Q: What does GFN1-xTB (tight binding) give for hexagonal-diamond germanium [P63/mmc] (under uniaxial strain of +1.6% in the [11-20] direction)?
A: The volume per atom is 24.5 Å3/atom.
Experimentally, unstrained Ge (Fd-3m) has a volume of 22.63 Å³/atom (298 K, diffraction).

Q: What does DFT-PBEsol give for monoclinic Sb3AlPAs3 [Pm]?
A: The D(E) averaged from about 0.2 eV below to about 0.2 eV above E_F is 0.203 states/eV per atom.

Q: What does r2SCAN+D4 give for wurtzite MgO [P63mc] (+3.6% shear strain between [1-100] and [0001])?
A: The static ε_r is 5.7.
In the lab, unstrained MgO (Fm-3m) shows a static permittivity of 9.8 (at 10 GHz).

Q: What does PET-OMat-S (machine-learned potential) give for zinc-blende NbN [F-43m]?
A: The volume per atom is 13.7 Å3/atom.
As measured, NbN (Fm-3m) has a volume of 10.47 Å³/atom (diffraction).